Calculations on MoSeTe [P$\bar{3}$m1] with PBE0@PBE yield a calculated band gap of 1.5 eV.
Calculations on MgCdZn$_2$O$_4$ [Pm] with PBEsol yield a calculated band gap of 0.7 eV.
With PBE, we obtain for ZrNiGe2Si2 [F222] a calculated band gap of 0.0 eV.
With WC, we obtain for Hf$_4$CN$_2$ [I$\bar{4}$m2] (-2.25% [110] uniaxial strain, lateral dimensions fixed) a calculated band gap of 0.0 eV.
Calculations on LaScO$_3$ [P3m1] with GW (G0W0 from PBE) yield a calculated band gap of 5.4 eV. As measured, LaScO3 (Pnma) has a band gap of 6.0 eV (onset of optical conductivity).
With HSE06@PBE, we obtain for GeSi$_2$N$_4$ [Pm] a calculated band gap of 5.0 eV.
Calculations on Mg2LaTaO6 [R-3] with PW91 yield a calculated band gap of 4.2 eV.
Calculations on Re2NbHf [C2/m] (on the lattice of TaNbRe2) with PBEsol yield a calculated band gap of 0.0 eV.